How well do first-principles methods describe BiPO4 (P3121)?

Density
- calculated, DFT (PBE): 6.17 g/cm³
- lab: 5.534 g/cm³ (ximengite, X-ray)

Volume
- calculated, DFT (PBE): 13.63 Å³/atom
- lab: 15.08 Å³/atom (diffraction)